HgV2(P2O7)2 (P-1): calculated and measured properties

Volume: calculated: SevenNet-l3i5 (machine-learned potential) 13.12 Å³/atom; DFT-r2SCAN 12.3 Å³/atom; PBE+U 13.12 Å³/atom; DFT-PBE 12.94 Å³/atom; r2SCAN+U 12.42 Å³/atom | measured: 12.29 Å³/atom (diffraction)